Simulation summary

Compound & Space group & Case & experimental value & Functional & Remark & Theoretical band gap [eV] \\
\hline
Sm2Ti2O5S2 & I4/mmm & on the r2SCAN structure & band gap 2.0 eV (approximate value) & PBE0 & 4f levels left out & 2.7 \\
monazite-type strontium selenate & - & r2SCAN-optimized structure & - & LC-ωPBE & - & 11.7 \\
iridium(IV) sulfide (IrS$_{2}$) & Pnma & - & optical gap 0.9 eV (orthorhombic, polycrystal, p-type) & rev-vdW-DF2 & - & 0.5 \\
Cs$_{2}$Ba$_{3}$(P$_{2}$O$_{7}$)$_{2}$ & P2$_{1}$2$_{1}$2$_{1}$ & r2SCAN-optimized structure & - & PBE0 & - & 7.3 \\
calcium zinc phosphide (CaZn$_{2}$P$_{2}$) & P-3m1 & r2SCAN-optimized structure & - & QSGW with the vertex & - & 1.8 \\
rock-salt AgCl & Fm-3m & - & band gap 3.0 eV & revTPSS & - & 0.9 \\
KZn4B3O9 & P2/c & structure from r2SCAN relaxation & - & HSE06 with spin-orbit coupling & - & 4.8 \\
HgIn2Se4 & I-4 & on the r2SCAN+rVV10 structure & band gap 1.58 eV (experimental column of Table 2) & G0W0 from r2SCAN & - & 1.6 \\
barium silver tin sulfide (BaAg$_{2}$SnS$_{4}$) & I222 & - & band gap 1.77 eV (powder, UV-Vis-NIR diffuse reflectance) & revPBE & - & 0.7 \\
defect stannite HgIn$_{2}$Te$_{4}$ & - & lattice parameters and atomic positions from r2SCAN+rVV10 & band gap 0.9 eV (defect stannite, single crystal, 300 K, direct, E perpendicular to c, electroreflectance) & QSGW with the vertex & - & 1.4 \\
lithium fluoride (LiF) & - & r2SCAN-optimized structure & band gap 13.6 eV (direct) & G0W0 from r2SCAN & - & 14.8 \\
manganese germanium diarsenide (MnGeAs$_{2}$) & I-42d & - & - & vdW-DF-cx & - & 0.5 \\
OsTe2 & Pa-3 & - & - & HSE06 & - & 0.6 \\
potassium hexaboride (KB$_{6}$) & Pm-3m & - & - & HSE06 & - & 0.0 \\
thallium tetrathiophosphate (Tl$_{3}$PS$_{4}$) & Pnma & lattice parameters and atomic positions from r2SCAN+rVV10 & band gap 2.0 eV (from S K emission and absorption edges, error 0.2 eV, X-ray emission and absorption) & DD-RSH-CAM with spin-orbit coupling & - & 2.7 \\
NaCl-type strontium sulphide & - & - & band gap 4.1 eV & r2SCAN0 & - & 4.4 \\